DFT results

GFN1-xTB (tight binding) run on Mo3S5Te, two-dimensional (2D) nanosheet, +2% biaxial strain in its plane finished: directionally averaged hole effective mass (harmonic mean) = 1.283 m0, ΔE vs. the undeformed cell = 7.275 meV atom⁻¹, mean in-plane stress (σ_xx + σ_yy)/2 (negative in compression) = 1.805 N/m
GGA-PBEsol run on BaAlGeH (P3m1, no. 156) finished: lattice parameter along the a axis = 4.328 Å, lattice constant c = 5.089 Å, density = 4.785 g/cm^3, mean nearest-neighbour distance = 2.148 Å, shortest Al–neighbor distance in the first coordination shell = 1.743 Å, largest Al–ligand distance in the first coordination shell = 1.743 Å; vs expt.: a = 4.345 Å (powder diffraction)
r²SCAN run on W3MoO12 (I4mm, no. 107), at 3 GPa finished: calculated lowest direct bandgap = 0.715 eV
r²SCAN run on beta-pyrochlore CsOs2O6, at 3 GPa finished: lattice parameter along the a axis = 10.09 Å, density = 7.891 g/cm^3, mean nearest-neighbour distance = 2.035 Å, shortest Os–neighbor distance in the first coordination shell = 1.899 Å, largest Os–ligand distance in the first coordination shell = 1.899 Å, ΔV/V_0 = -1.906 %; vs expt.: CsOs2O6 (beta-pyrochlore, cubic, Fd-3m) at ambient pressure: a = 10.148 Å (300 K, powder XRD)